Computed values

formula & space group & theory & longitudinal sound velocity v$_{l}$ (polycrystalline) [km/s] & polycrystalline shear wave velocity [km/s] & elastic Debye temperature θ$_{D}$ [K] & experimental value \\
\hline
elpasolite Cs$_{2}$KAlF$_{6}$ & Fm-3m, no. 225 & PET-OMAD-S (machine-learned potential) & 3.921 & 2.160 & 277.5 & - \\
triclinic SnZrI$_{4}$Cl$_{2}$ & P-1, no. 2 & r2SCAN & 2.384 & 1.374 & 135.4 & - \\
MgPt2Si2 & C2/m & PBEsol & 4.837 & 2.452 & 322.4 & - \\
orthorhombic SrTi$_{2}$N$_{3}$ & Immm, no. 71 & PBEsol & 7.943 & 4.575 & 656.2 & - \\
half-Heusler LuPtBi & - & PET-OMAD-S (machine-learned potential) & 3.444 & 1.813 & 209.7 & Debye temperature = 190 K (cubic half-Heusler, calorimetric, specific heat) \\
cubic Hf$_{2}$FeCu & Fm-3m, no. 225 & PET-OMat-S (machine-learned potential) & 4.064 & 1.898 & 251.9 & - \\
monoclinic ordered Al$_{0.5}$In$_{0.5}$As$_{0.25}$Sb$_{0.75}$ & C2, no. 5 & PET-OMat-S (machine-learned potential) & 4.030 & 2.253 & 236.9 & - \\
InGa3AlP5 & Cm & PET-OMat-S (machine-learned potential) & 5.837 & 3.365 & 397.7 & - \\
cubic ZrTaV$_{4}$ & F-43m, no. 216 & PET-OMat-S (machine-learned potential) & 4.356 & 1.102 & 149.2 & - \\
Pt7Zn & Fm-3m & GFN1-xTB (tight binding) & 3.318 & 0.946 & 126.0 & - \\
pyrochlore Lu$_{2}$Zr$_{2}$O$_{7}$ & - & MACE-MPA-0 (machine-learned potential) & 6.138 & 3.409 & 481.0 & - \\
tetragonal CsKPdBr$_{4}$ & I-4m2, no. 119 & PBEsol & 2.176 & 1.218 & 120.4 & - \\
cubic CuTeF$_{6}$ & Fm-3m, no. 225 & SevenNet-0 (machine-learned potential) & 5.220 & 2.379 & 308.9 & - \\
monoclinic Zn$_{3}$Pt$_{6}$CoNi$_{2}$ & C2/m, no. 12 & r2SCAN & 4.548 & 2.298 & 320.7 & - \\
tetragonal PtCo$_{2}$Pd & P4mm, no. 99 & PBEsol & 5.233 & 2.736 & 390.0 & - \\
orthorhombic ordered Mg$_{0.25}$Zn$_{0.75}$S$_{0.25}$Te$_{0.5}$Se$_{0.25}$ & Pmm2, no. 25 & PBEsol & 4.144 & 2.132 & 242.4 & - \\
orthorhombic CeZn$_{2}$GaAl & Imm2, no. 44 & r2SCAN & 4.913 & 2.961 & 364.7 & - \\
monoclinic Sr$_{2}$MnHgO$_{2}$Se$_{2}$ & Cm, no. 8 & PBEsol & 3.820 & 1.933 & 231.8 & - \\
fluorite-type CoSi2 & Fm-3m & PBEsol & 7.729 & 4.004 & 575.1 & Debye temperature = 520 K (calorimetric, low-temperature specific heat) \\
monoclinic ordered LiZnAs$_{0.75}$P$_{0.25}$ & Cm, no. 8 & PBEsol & 4.980 & 2.897 & 380.9 & - \\
cubic W$_{2}$Rh & Fd-3m, no. 227 & SevenNet-l3i5 (machine-learned potential) & 5.454 & 2.552 & 336.7 & - \\
cubic AgSnBi & F-43m, no. 216 & PET-OMat-S (machine-learned potential) & 2.724 & 0.807 & 90.12 & - \\
monoclinic ordered AlNb$_{2}$Mo$_{0.5}$W$_{2.5}$ & Cm, no. 8 & PBEsol & 5.117 & 2.424 & 321.9 & - \\
ZrNb2C2 & Immm & PBEsol & 7.340 & 4.330 & 595.0 & - \\